Calculated properties

We ran MACE-MPA-0 (machine-learned potential) on the bismuth silver gallium sulfide BiAg$_{2}$GaS$_{4}$ (#82) and found that its softest optical mode frequency at q = 0 (negative if unstable) is 24.81 cm⁻¹. We ran PET-OMAD-S (machine-learned potential) on HfSi$_{3}$C$_{4}$ (#160) and found that its softest optical mode frequency at q = 0 (negative if unstable) is 65.86 cm⁻¹. When B$_{2}$NP (#115) is calculated with vdW-DF2, the softest optical mode frequency at q = 0 (negative if unstable) is 256.5 cm⁻¹. We ran DFT (PBEsol) on Sr4ZnO5 (I4) and found that its softest optical mode frequency at q = 0 (negative if unstable) is -88.27 cm⁻¹. When the cadmium indium oxide Cd$_{2}$In$_{2}$O$_{5}$ (#160) is calculated with DFT (PBEsol), the softest optical mode frequency at q = 0 (negative if unstable) is 37.76 cm⁻¹. We ran DFT (PBEsol) on the tantalum titanium tin carbide TaTiSn$_{2}$C$_{4}$ (#156) and found that its softest optical mode frequency at q = 0 (negative if unstable) is 49.00 cm⁻¹. When TaPt$_{2}$ intermetallic (#71) (at 3 GPa) is calculated with DFT (PBEsol), the softest optical mode frequency at q = 0 (negative if unstable) is 112.2 cm⁻¹. We ran HSE06 hybrid DFT on the molybdenum zirconium carbide MoZr$_{2}$C$_{3}$ (#156) and found that its softest optical mode frequency at q = 0 (negative if unstable) is 72.36 cm⁻¹. When ordered Zn$_{0.25}$Hg$_{0.75}$Te (#38) is calculated with DFT (PBEsol), the softest optical mode frequency at q = 0 (negative if unstable) is 16.29 cm⁻¹. When Ca$_{2}$PtPd intermetallic (#225) is calculated with HSE06 hybrid DFT, the softest optical mode frequency at q = 0 (negative if unstable) is 64.34 cm⁻¹. When the potassium indium selenide KInSe (#63) is calculated with r2SCAN meta-GGA, the softest optical mode frequency at q = 0 (negative if unstable) is 52.90 cm⁻¹. When TiRh$_{2}$Pd intermetallic (#123) is calculated with HSE06 hybrid DFT, the softest optical mode frequency at q = 0 (negative if unstable) is 143.1 cm⁻¹. We ran DFT (PBEsol) on Sc$_{4}$PdNi$_{2}$Cu intermetallic (#166) (-0.5% biaxial strain in the (10-10) plane) and found that its softest optical mode frequency at q = 0 (negative if unstable) is 72.61 cm⁻¹. We ran MACE-MPA-0 (machine-learned potential) on Pb6S5Se (P-3m1) and found that its softest optical mode frequency at q = 0 (negative if unstable) is 15.67 cm⁻¹. When the tungsten germanide WGe$_{2}$ (#139) is calculated with BEEF-vdW, the softest optical mode frequency at q = 0 (negative if unstable) is 165.0 cm⁻¹. When the cadmium arsenide CdAs$_{2}$ (#98) (-2.25% uniaxial strain along [110]) is calculated with DFT-LDA, the softest optical mode frequency at q = 0 (negative if unstable) is 48.69 cm⁻¹. We ran r2SCAN meta-GGA on Cu$_{2}$ZnZrS$_{2}$Te$_{2}$ (#42) (at 4 GPa) and found that its softest optical mode frequency at q = 0 (negative if unstable) is 65.80 cm⁻¹. When AgYScAl intermetallic (#216) is calculated with HISS, the softest optical mode frequency at q = 0 (negative if unstable) is 89.74 cm⁻¹. When Mn5Al2 (C2/m) (at 6 GPa) is calculated with CHGNet 0.3.0 (machine-learned potential), the softest optical mode frequency at q = 0 (negative if unstable) is 110.5 cm⁻¹. When MgMoRh2 (P4/mmm) is calculated with PET-OMat-S (machine-learned potential), the softest optical mode frequency at q = 0 (negative if unstable) is 131.7 cm⁻¹. When In2Al2N3As (Cm) is calculated with DFT (PBEsol), the softest optical mode frequency at q = 0 (negative if unstable) is 77.97 cm⁻¹. We ran r2SCAN meta-GGA on double perovskite Ba2YSbO6 (Fm-3m) and found that its softest optical mode frequency at q = 0 (negative if unstable) is 26.06 cm⁻¹, its average high-frequency dielectric constant is 3.954, its mean long-wavelength refractive index is 1.988 and its birefringence Δn (n$_{e}$ − n$_{o}$) is 0.000. We ran MACE-MPA-0 (machine-learned potential) on the lead gallium aluminum oxide PbGaAlO$_{4}$ (#125) and found that its softest optical mode frequency at q = 0 (negative if unstable) is -77.99 cm⁻¹. We ran r2SCAN meta-GGA on Na$_{2}$GeN$_{2}$ (#139) (+0.75% biaxial strain in the (100) plane) and found that its softest optical mode frequency at q = 0 (negative if unstable) is 102.8 cm⁻¹. When the lithium oxide Li$_{2}$O (#62) is calculated with r2SCAN+D4, the softest optical mode frequency at q = 0 (negative if unstable) is 161.5 cm⁻¹, the average high-frequency dielectric constant is 2.865 and the mean long-wavelength refractive index is 1.692. As measured, Li2O (Fm-3m) has an electronic permittivity of 2.68 (infrared reflectivity). As measured, Li2O (cubic, Fm-3m) has a refractive index of 1.644 (at 589 nm, 298 K). We ran PET-OMAD-S+D3(BJ) (machine-learned potential) on the aluminum telluride Al$_{2}$Te$_{5}$ (#36) and found that its softest optical mode frequency at q = 0 (negative if unstable) is 26.63 cm⁻¹. When HfTi$_{3}$CN$_{3}$ (#221) is calculated with DFT-LDA, the softest optical mode frequency at q = 0 (negative if unstable) is 206.8 cm⁻¹. When CrNi$_{2}$Ag intermetallic (#123) is calculated with HSE06 hybrid DFT, the softest optical mode frequency at q = 0 (negative if unstable) is 97.61 cm⁻¹. When Al$_{5}$C$_{3}$N (#186) (+1.5% biaxial strain in the (10-10) plane) is calculated with r2SCAN meta-GGA, the softest optical mode frequency at q = 0 (negative if unstable) is 83.01 cm⁻¹, the average high-frequency dielectric constant is 6.554 and the mean long-wavelength refractive index is 2.560. When Mg$_{2}$SiO$_{4}$ (#122) is calculated with r2SCAN meta-GGA, the softest optical mode frequency at q = 0 (negative if unstable) is 91.93 cm⁻¹, the average κ$_{L}$ at 300 K is 11.16 W/(m K), the 300 K lattice thermal conductivity (LTC) transverse to the c axis is 10.85 W/(m K), the c-axis lattice thermal conductivity at 300 K is 11.77 W/(m K) and the directionally averaged lattice thermal conductivity at 300 K without isotope scattering is 11.27 W/(m K). In the lab, Mg2SiO4 (forsterite, Pnma) shows a thermal conductivity of 3.3 W/(m K) (ceramic), a thermal conductivity of 5.12 W/(m K) (average over directions) and a thermal conductivity of 3 W/(m K) (ceramic, approximate typical value). We ran DFT (PBEsol) on Ag$_{2}$GeTe$_{3}$ (#44) (remark: metallic, and in good metals electrons carry most of the heat; the lattice part leaves out scattering by electrons, so may be too high) and found that its softest optical mode frequency at q = 0 (negative if unstable) is 25.60 cm⁻¹, its average κ$_{L}$ at 300 K is 1.476 W/(m K) and its directionally averaged lattice thermal conductivity at 300 K without isotope scattering is 1.484 W/(m K). We ran vdW-DF3-opt2 on HfTa$_{2}$ intermetallic (#191) and found that its softest optical mode frequency at q = 0 (negative if unstable) is -79.53 cm⁻¹.